Computed values

- AgHgSBr (#51): DD-r2SCANH with spin-orbit coupling theoretical band gap 2.83 eV
- Y6P5 (C2/m): r2SCAN+rVV10 incompressibility 80 GPa
- CdAl4O7 (#15): r2SCAN0 net magnetization 0.00 μB/atom
- ThOS (P4/nmm): DFT-r2SCAN volume 17.9 Å^3/atom [expt.: volume = 17.66 Å³/atom (diffraction)]
- SrZnSe2(101) surface (#31): r2SCAN+rVV10 surface energy σ 0.56 J m-2
- LiGaSe2 (Pna21): DFT-r2SCAN BTE-calculated LTC along the a axis at room temperature using r2SCAN 7.46 W/(m·K), BTE-calculated b-direction phonon thermal conductivity κph at room temperature in r2SCAN 7.11 W/(m·K), c-axis lattice thermal conductivity at room temperature from the Boltzmann transport equation with r2SCAN 8.49 W/(m·K), r2SCAN BTE mean free path Λ50 at 50% thermal conductivity accumulation at room temperature 129.1 nm, directionally averaged lattice thermal conductivity κl at room temperature for a monoisotopic composition (Peierls–Boltzmann equation, r2SCAN) 7.94 W/(m·K), τ_4ph⁻¹/τ_tot⁻¹ for heat-carrying modes (r2SCAN-BTE, T = 300 K) 13.0 %
- Ba2LuNbO6 (Fm-3m): DFT-r2SCAN volume 14.7 Å^3/atom
- Zn2VN3 (Cmc21): HSE06, without spin-orbit coupling theoretical photodiode band gap 2.35 eV
- Co3GaGe2 (#191): DFT-r2SCAN D_calc 7.90 g cm⁻³, energy relative to competing phases 10 meV/atom, E_coh 4.25 eV per atom, density of states at the Fermi level 0.34 per eV per atom
- Ga2GeTe (#122): perturbation theory (r2SCAN) ε_inf specified in the AMSET settings 13.6
- Al2HfO5(110) surface (#63): DFT-r2SCAN surface energy σ 1.30 J m-2
- Sc2Mo (#129), wavelength: 633, thickness: 10: DFT-PBEsol CIELAB yellow-blue coordinate b* 3, chroma 3, planar-surface αs 39 %, T_vis (daylight, 10 nm thick film) 23 %, width of the hyperbolic energy window 0.00 eV, 633 nm reflectivity contrast between light polarizations 7 points
- YbCuW2O8 (P2/c): DFT-HSE06 theoretical min. direct gap 1.85 eV, D_calc 8.27 g cm⁻³, energy relative to competing phases 10 meV/atom
- Li2FeW2O8 (P-1): r2SCAN+U incompressibility 110 GPa
- Nb6AlSn (#200): DFT-r2SCAN volume 18.0 Å^3/atom
- Al2SeS2 (#109): DFT-HSE06 theoretical min. direct gap 4.01 eV, bandgap calculated with spin–orbit coupling (SOC) 3.83 eV, D_calc 2.65 g cm⁻³, energy relative to competing phases 0 meV/atom